Computed values

| crystal | space group | theory | atomic volume [A^3/atom] | experiment |
|---|---|---|---|---|
| ilmenite-type zinc metagermanate | - | r²SCAN+D3(BJ) | 9.8 | - |
| sellaite (magnesium difluoride) | - | PET-MAD-S 1.6+D3(BJ) (machine-learned potential) | 10.7 | volume 10.73 Å³/atom (diffraction) |
| ZrSnHf2Si2O12 | C2 | MACE-MPA-0 (machine-learned potential) | 20.6 | - |
| VMoW2O10 | Cm | MACE-MPA-0 (machine-learned potential) | 13.9 | - |
| CrGe2SeS2 | Immm | PET-OMat-S (machine-learned potential) | 19.6 | - |
| Ag2TaNbO6 | R-3 | PBEsol | 11.9 | - |
| paraelectric lithium metaniobate | - | PBEsol | 10.6 | volume 10.29 Å³/atom (diffraction) |
| MgCdZn2O4 | Amm2 | PET-OMAD-S (machine-learned potential) | 13.4 | - |